Calculated properties

A two-dimensional (2D) nanosheet of In₂SeS (P6₃mc) (3 layers) was studied in DFT (LDA) (remark: doubtful), where its electron affinity (EA) equals 5.4 eV.
Si₂Se₃S (C2) was studied in DFT-PBE, where its average electron effective mass equals 0.57 m_0.
B2 nickel monoaluminide(101) surface (Pm-3m) (12.2 Å film) was studied in DFT (LDA), where its work function equals 4.8 eV. Measurements on NiAl (CsCl structure (B2), Pm-3m) find a work function of 4.81 eV ((110) face, photoemission low-energy cutoff).
Within DFT-PBE, MnAsPO₆ (P312) is found to have a magnetic moment of 0.6 μB per atom.
Sc₂GaAl₃N₆ (C2/m) was studied in PET-OMAD-S (machine-learned potential), where its volume equals 9 A^3/atom.
Within MACE-MPA-0+D3(BJ) (machine-learned potential), MgZnAl₄O₈ (F-43m) is found to have a Voigt–Reuss–Hill shear modulus of 101.4 GPa, a polycrystalline Young's modulus (Hill) of 261.0 GPa, a maximum zone-centre vibrational frequency of the computational cell of 745.5 cm-1, an excess enthalpy over a mechanical mixture of Fd-3m MgAl₂O₄ and Fd-3m ZnAl₂O₄ of -3.360 meV atom⁻¹, a Poisson's ratio (Voigt–Reuss–Hill average) of 0.287 and a longitudinal sound velocity v_l (polycrystalline) of 9.156 km s⁻¹.
Within DFT-PBE, Pt₈S₄SbSe₁₁ (P3m1) is found to have a DOS near E_F (about ±0.4 eV) of 0.266 states/eV per atom.
C15 LaPt₂ (Fd-3m) was studied in DFT-PBEsol, where its calculated density equals 15.08 g/cm³, its mean distance to the closest neighbouring atom equals 2.899 angstrom, its a equals 7.753 angstrom and its average bond length from Pt to its 6 closest atoms equals 2.741 angstrom. In the lab, it shows a = 7.755 Å (diffraction).
Within DFT-PBE, the (110) surface of Heusler MnCo2Si (Fm-3m) (3.9 Å film) is found to have a DOS near E_F (about ±0.2 eV) of 0.880 states/eV per atom, a spin polarization around the Fermi energy of 4.08 % and a largest local magnetic moment (spin contribution) of 3.502 μB.
A two-dimensional (2D) nanosheet of W₂S₃Se (P2₁/m) (1 layer) was studied in HSEsol, where its calculated E_gap equals 2.4 eV.
Within r2SCAN+D3(BJ), Hf₂Sn₂S₃Se₅ (Pm) is found to have an average bond length from Se to its 3 closest atoms of 2.687 angstrom.
gallium(III) nitride was studied in DFT-PBEsol, where its average high-frequency dielectric constant equals 5.906 and its directionally averaged long-wavelength refractive index equals 2.430. Experiment gives it an electronic permittivity of 5.3 and a refractive index of 2.4 (wurtzite, at 555 nm, 300 K).
Within revPBE, CaMg₉Co₂ (P6/mmm) is found to have a DOS near E_F (about ±0.4 eV) of 0.715 states/eV per atom.
Within DFT (LDA), lead diiodide(001) surface (P4₂/mnm) (11.8 Å film) (remark: doubtful: it includes the strain energy of another functional's geometry) is found to have a specific surface energy of 0.3 J/m2.
Within TPSS, the point defect Oᵢ× in Mg₂SiGeO₆ (Cm) (30-atom cell, from the pure elements) (remark: doubtful: it includes the strain energy of another functional's geometry) is found to have a formation energy of 0.9 eV.
Within DFT-PBEsol, LiInTe2 (P3m1) is found to have an a of 4.505 angstrom and a unit-cell parameter c of 7.276 angstrom.
Within DFT-r2SCAN, the point defect V_C× (site 2 of 3) in Ti₈C₅ (R-3m) (26-atom cell, Ti-rich) is found to have a formation energy of -0.2 eV.
The point defect Ga_Si (site 1 of 5) in Ti₄GeSi₇ (C2) (4.76% Ga) was studied in DFT (LDA), where its DOS near E_F (about ±0.4 eV) equals 0.369 states/eV per atom.
Within DFT-PBEsol, TiTaRu₂(110) surface (P4/mmm) (4.3 Å film) is found to have a specific surface energy of 2.5 J/m2.
Within HSE06@PBE, Cd₂ZnTe₃ (P3m1) is found to have a calculated E_gap of 1.3 eV.
Within SevenNet-l3i5 (machine-learned potential), a neutral Ga vacancy (site 1 of 2) in beta-Ga2Se3 (Cc) (30-atom cell, Se-rich) is found to have a formation energy of 1.2 eV.
VPtNi (Imm2) was studied in DFT-PBEsol, where its volume equals 13 A^3/atom.
Within DFT-PBE, the (11-20) surface of pilsenite (Bi4Te3) (R-3m) (4.4 Å film) is found to have a specific surface energy of 0.2 J/m2.
Within DFT-r2SCAN, the point defect V_Si× (site 2 of 6) in Si₆Ge₅Sn (P3m1) (36-atom cell) is found to have a mean outward displacement of first-shell atoms from the defect site of -0.544 angstrom and a maximum atomic displacement in the host lattice of 2.063 angstrom.